Computed values

compound & symmetry & functional & volume [Å³ per atom] & observed \\
\hline
Sm$_2$Pt$_2$In & P4/mbm & r2SCAN & 22.9 & - \\
SbTe5 & C2 & r²SCAN+D4 & 35.5 & - \\
LiY$_7$Cu$_{15}$TaO$_{32}$ & P1 & r²SCAN+U & 10.7 & - \\
copper chromate & Cmcm & r²SCAN+U+rVV10 & 11.5 & - \\
ZnInAsTe & Pmn2$_1$ & r²SCAN+rVV10 & 28.1 & - \\
Ag$_{23}$InS$_8$Br$_8$ & C2 & r²SCANh & 22.4 & - \\
CaBi4Ti4O15 & Cmc21 & r2SCAN & 12.6 & - \\
CuScO$_3$ & Pnma & r2SCAN & 9.8 & - \\
Ba$_3$AlHO$_4$ & I4/mcm & r²SCAN+rVV10 & 16.4 & Ba3AlHO4 (Pnma): volume = 17.20 Å³/atom (293 K, diffraction) \\
Th$_3$Ni$_3$Sb$_4$ & P-4m2 & r2SCAN & 23.2 & - \\
MgAl2O4 & Cm & r2SCAN & 9.4 & MgAl2O4 (Fd-3m): volume = 9.42 Å³/atom (diffraction) \\
BaAgScTe$_3$ & Cmcm & r2SCAN & 31.0 & - \\